{"compound": "rock-salt NbC", "space_group": "Fm3̄m", "method": "revPBE+D3", "longitudinal wave velocity vl [km s⁻¹]": 8.82, "transverse sound speed cT [km s⁻¹]": 5.30, "ΘD [K]": 781, "expt.": "Debye temperature = 761 K (calorimetric, per gram-atom of alloy, low-temperature heat capacity)"}
{"compound": "antifluorite Be₂B", "space_group": "Fm3̄m", "method": "vdW-DF3-opt2", "K0 [GPa]": 149, "expt.": "bulk modulus = 126 GPa (ceramic, ultrasonic velocity)"}
{"compound": "CoP₃ skutterudite", "method": "hybrid DFT (HSE06)", "formation enthalpy [eV per atom]": -0.5, "expt.": "formation enthalpy = -0.53 eV/atom (298 K)"}
{"compound": "LuIr₂", "space_group": "Fd3̄m", "method": "B3LYP", "a-axis length [Å]": 7.555, "expt.": "a = 7.453 Å (diffraction)"}
{"compound": "Ti₂Ga", "space_group": "P6₃/mmc", "method": "optB88-vdW", "a-axis length [Å]": 4.518, "length of lattice vector c [Å]": 5.429, "expt.": "a = 4.51, c = 5.5 Å (Ni2In type, approximate composition, X-ray diffraction)"}
{"compound": "AuTeI", "space_group": "P2₁/c", "system": "at the r2SCAN+rVV10 geometry", "method": "CAM-B3LYP", "computed energy gap [eV]": 3.5, "expt.": "optical gap = 0.9 eV (approximate value, spectral reflectance)"}
{"compound": "D03-ordered Fe₃Al", "method": "BEEF-vdW", "a-axis length [Å]": 5.783, "expt.": "a = 5.792 Å (BiF3 type (D03))"}
{"compound": "1T-PtS2", "space_group": "P-3m1", "method": "DFT (LDA)", "remark": "without LO-TO splitting", "highest Γ-point phonon frequency [cm-1]": 336, "expt.": "PtS2 (P-3m1): highest zone-centre phonon = 343 cm⁻¹ (film, Raman)"}
{"compound": "AlI3", "space_group": "P21/c", "method": "hybrid DFT (HSE06)", "a-axis length [Å]": 10.145, "lattice parameter b [Å]": 6.898, "length of lattice vector c [Å]": 12.734, "∠(a, c) [degrees]": 107.91}
{"compound": "HoAu2", "space_group": "I4/mmm", "method": "MS2", "a-axis length [Å]": 3.660, "length of lattice vector c [Å]": 8.892, "expt.": "a = 3.677, c = 8.94 Å (MoSi2 type)"}
{"compound": "Ba3V4O13", "space_group": "C2/c", "method": "r²SCAN+D4", "formation enthalpy [eV per atom]": -3.0}
{"compound": "B1 PbS", "method": "revPBE", "C33 [GPa]": 113, "C44 [GPa]": 20.1, "C66 [GPa]": 20.1, "expt.": "C44 = 25 GPa (galena, single crystal, 298 K)"}
{"compound": "Ni3TeO6", "space_group": "R3", "method": "HSEsol", "ΘD [K]": 577}
{"compound": "Ce15B8N25", "space_group": "R-3c", "method": "revPBE", "formation enthalpy [eV per atom]": -1.3}
{"compound": "rock-salt RbCl", "method": "AM05", "remark": "without LO-TO splitting", "highest Γ-point phonon frequency [cm-1]": 99, "expt.": "RbCl (Fm-3m): highest zone-centre phonon = 118 cm⁻¹ (film, far-infrared transmission)"}
{"compound": "alpha-VIr", "method": "r²SCAN+D3", "a-axis length [Å]": 5.720, "lattice parameter b [Å]": 6.694, "length of lattice vector c [Å]": 2.797, "expt.": "a = 5.791, b = 6.756, c = 2.796 Å (diffraction, on the paper's own axes)"}
{"compound": "cubic Sc₂O₃", "method": "DFT (r2SCAN)", "K0 [GPa]": 182, "expt.": "bulk modulus = 154 GPa"}
{"compound": "magnetoplumbite (PbFe₁₂O₁₉)", "method": "RPBE", "net spin moment [μB per atom]": 0.6, "expt.": "saturation moment per atom = 0.613 μB (hexaferrite)"}
{"compound": "Sr(NO₃)₂", "space_group": "Pa3̄", "method": "SCAN", "shear modulus of a randomly oriented polycrystal [GPa]": 14.3, "isotropic Young's modulus [GPa]": 38.3, "isotropic transverse contraction ratio": 0.340, "C11 [GPa]": 51.1, "C12 [GPa]": 34.4, "C13 [GPa]": 34.4, "expt.": "shear modulus = 11.5 GPa (293 K, Hill average of single-crystal elastic constants), Young's modulus = 36 GPa (298 K, Hill average of single-crystal elastic constants), Poisson's ratio = 0.347 (293 K, Hill average of single-crystal elastic constants), C11 = 42.55 GPa (cubic, single crystal, 293 K), C12 = 29.2 GPa (at 293 K)"}
{"compound": "EuIrGe₃", "space_group": "I4mm", "method": "BEEF-vdW", "K0 [GPa]": 84, "expt.": "bulk modulus = 100 GPa (powder, 295 K, synchrotron XRD to 38 GPa in neon)"}
{"compound": "LiYF4", "space_group": "I41/a", "method": "DFT (PBE)", "formation enthalpy [eV per atom]": -3.8}
{"compound": "brannerite-type MgV₂O₆", "space_group": "C2/m", "method": "B3LYP", "remark": "it relaxed far from the starting structure", "a-axis length [Å]": 10.067, "lattice parameter b [Å]": 3.514, "length of lattice vector c [Å]": 6.986, "∠(a, c) [degrees]": 97.82, "expt.": "a = 9.296, b = 3.5, c = 6.741 Å (monoclinic brannerite-type, powder XRD, on the paper's own axes)"}
{"compound": "Ba₄Ga₄SnSe₁₂", "space_group": "P4̄2₁c", "method": "r²SCANh", "mean atomic volume [Å3/atom]": 29, "expt.": "volume = 28.69 Å³/atom (153 K, diffraction)"}
{"compound": "alpha-Mg₃Bi₂", "method": "MS2", "C33 [GPa]": 71.9, "C44 [GPa]": 15.5, "C66 [GPa]": 14.4}